First-principles data

## orthorhombic Zn₂NCl in Pna2₁
HSE06 results
calculated least direct gap: 3.54 eV
lab value: band gap 3.21 eV

## Ba2InTaO6 in Fm-3m, (110) surface
r2SCAN results
surface energy: 1.44 J/m2

## tetragonal CaCo₂As₂ in I4/mmm
r2SCAN results
shear modulus: 58 GPa
Young's modulus: 143 GPa

## orthorhombic Sr₃Ru₂O₇ in Cmc2₁
r2SCAN results
energy of formation: -2.23 eV/atom

## Bi2O2(SO4) in C2/c, Cr on Bi's site
the study of a defect (r2SCAN, against HSE06's band edges) results
defect's formation energy in mid-gap, under the growth that favours it: 1.54 eV

## tetragonal ZnBeO₂ in I4̄2d
HSE06 (on a learned potential's structures, which DFT didn't relax again where its forces were small, with any size correction from that potential's own relaxations, and in HSE06's lattice) results
migration barrier for interstitial H along the easiest path, by HSE06: 0.252 eV

## orthorhombic Sr₃Ni₇N₄(001) in Immm
r2SCAN results
work function: 2.61 eV

## hexagonal YHf₂N₃(101̄0) in P6₃/mmc
r2SCAN results
surface energy: 1.79 J/m2

## Ho3Rh9Sn3Si2 in P-62m
r2SCAN results
volume: 16.8 Å³/atom

## ZrTiPd in Amm2, (010) surface
r2SCAN+rVV10 results
surface energy: 2.13 J/m2

## rhombohedral La₂N in R3̄m
PBEsol results
net moment: 0.00 μB/atom

## Rh2As in Pnma, interstitial Al
r2SCAN results
voltage for one added Al atom: -0.30 V
volume that one added Al atom takes up: 34.4 Å³
change of the cell's net moment with one Al atom added: 0.00 μB